Compound & Symmetry & System & experiment & Functional & Incompressibility [GPa] \\
\hline
KBOS & Ima2 & - & - & r²SCAN+rVV10 & 19 \\
Be2BaN2 & I4/mmm & - & - & r²SCAN+rVV10 & 143 \\
IrTh2Si3 & P6/mmm & - & - & DFT (r2SCAN) & 138 \\
Co2HgO4 & Fd-3m & non-spin-polarized & - & DFT (r2SCAN) & 205 \\
CaSiF6 & Fm-3m & - & - & DFT (r2SCAN) & 70 \\
Re2Lu & P6_3/mmc & - & - & DFT (r2SCAN) & 228 \\
HoScO2Cl2 & P21/m & - & - & r²SCAN+rVV10 & 47 \\
ThCl2F2 & C2/m & - & - & r²SCAN+rVV10 & 31 \\
Ni7Ca3B2 & R-3m & - & - & DFT (PBE) & 104 \\
Pr2O2Te & I4/mmm & - & - & r²SCAN+rVV10 & 79 \\
Co4HoB4 & P4_2/nmc & - & - & DFT (PBE) & 234 \\
VCrO4 & Cmmm & - & VCrO4 (VCrO4-type, Cmcm): bulk modulus 63 GPa & DFT (PBE) & 228 \\
ThB2C & R-3m & - & - & DFT (r2SCAN) & 185 \\
NiLaSi & I4_1md & - & - & DFT (r2SCAN) & 97 \\
NbBO4 & I4_1/amd & - & - & r²SCAN+U & 279 \\
AlCsSiO4 & C2/m & - & AlCsSiO4 (Pna21): bulk modulus 42 GPa (293 K, synchrotron powder diffraction to 10 GPa) & r²SCAN+rVV10 & 62 \\